r2SCAN+U run on Sr₂FeAlO₆ (Fm3̄m) finished: average volume per atom = 10.8 Å^3/atom
DFT-r2SCAN run on MgZn3Se4 (I-42m) finished: average volume per atom = 23.6 Å^3/atom
DFT-r2SCAN run on Gd₂Fe₂I (P6₃/mmc) finished: average volume per atom = 24.8 Å^3/atom
r2SCAN+U run on Ti₃GeO₈ (C222) finished: average volume per atom = 11.2 Å^3/atom
DFT-r2SCAN run on ZnBeSi₂N₄ (Pc) finished: average volume per atom = 9.3 Å^3/atom
DFT-r2SCAN run on FeIr₄ (I4/m) finished: average volume per atom = 13.9 Å^3/atom
r2SCAN+rVV10 run on RbK(OH)₂ (P2₁) finished: average volume per atom = 14.3 Å^3/atom
DFT-r2SCAN run on Ni₂PtGa (P4/mmm), spin-restricted finished: average volume per atom = 12.4 Å^3/atom
DFT-r2SCAN run on ReRh₂Pt₂ (C2/m) finished: average volume per atom = 14.4 Å^3/atom
r2SCAN+U run on Li₄Fe₃Ti₃Sb₂O₁₆ (P1) finished: average volume per atom = 10.7 Å^3/atom
DFT-r2SCAN run on Mg2Al2Se4S (P-3m1) finished: average volume per atom = 23.0 Å^3/atom
r2SCAN+U run on manganese titanate-I finished: average volume per atom = 10.9 Å^3/atom; vs experimental value: volume = 10.89 Å³/atom (diffraction)
optB86b-vdW run on Cs₃Au (Cmcm) finished: average volume per atom = 60.3 Å^3/atom
DFT-r2SCAN run on Sc2CoZn (P4/mmm) finished: average volume per atom = 17.1 Å^3/atom
r2SCAN+U run on CoIn2O4 (Fd-3m) finished: average volume per atom = 12.8 Å^3/atom
r2SCAN+rVV10 run on rock-salt calcium selenide (Fm3̄m) finished: average volume per atom = 25.8 Å^3/atom
DFT-r2SCAN run on MnOs (Pmma) finished: average volume per atom = 13.5 Å^3/atom
DFT-r2SCAN run on Pd3Se (Cmcm) finished: average volume per atom = 16.7 Å^3/atom
r2SCANh run on PbO (lead(II) oxide) (P4/nmm) finished: average volume per atom = 21.2 Å^3/atom; vs experimental value: volume = 19.63 Å³/atom (78 K, diffraction)
DFT-r2SCAN run on K₂WCl₆ (potassium hexachlorotungstate(IV)) (I4/mmm) finished: average volume per atom = 26.9 Å^3/atom
r2SCAN+U run on LiFeSi₄O₁₀ (P2/c) finished: average volume per atom = 13.9 Å^3/atom
r2SCAN+rVV10 run on SrIn₂I₈ (C2) finished: average volume per atom = 44.7 Å^3/atom
DFT-r2SCAN run on ErSi (Cmcm) finished: average volume per atom = 20.8 Å^3/atom; vs experimental value: volume = 20.49 Å³/atom (diffraction)
DFT-r2SCAN run on tetragonal barium tungstate finished: average volume per atom = 16.8 Å^3/atom
HSE06+D3 run on BaSnS₃ (Pnma) finished: average volume per atom = 23.4 Å^3/atom
DFT-PBEsol run on orthorhombic iridium monosilicide finished: average volume per atom = 14.0 Å^3/atom; vs experimental value: volume = 13.99 Å³/atom (diffraction)
r2SCAN+rVV10 run on cubic perovskite cesium calcium chloride (Pm3̄m) finished: average volume per atom = 30.9 Å^3/atom
DFT-r2SCAN run on Ag₃PSe₄ (Pmn2₁) finished: average volume per atom = 24.4 Å^3/atom
DFT-r2SCAN run on Fe₂Ga₃ (P3̄m1) finished: average volume per atom = 14.7 Å^3/atom
DFT-r2SCAN run on TiNiB₃ (Cmcm) finished: average volume per atom = 8.3 Å^3/atom
DFT-r2SCAN run on TiW₃N₄ (Pm3̄m) finished: average volume per atom = 10.0 Å^3/atom
DFT-r2SCAN run on tetragonal Sr₂ZnMoO₆ finished: average volume per atom = 12.4 Å^3/atom; vs experimental value: volume = 12.46 Å³/atom (diffraction)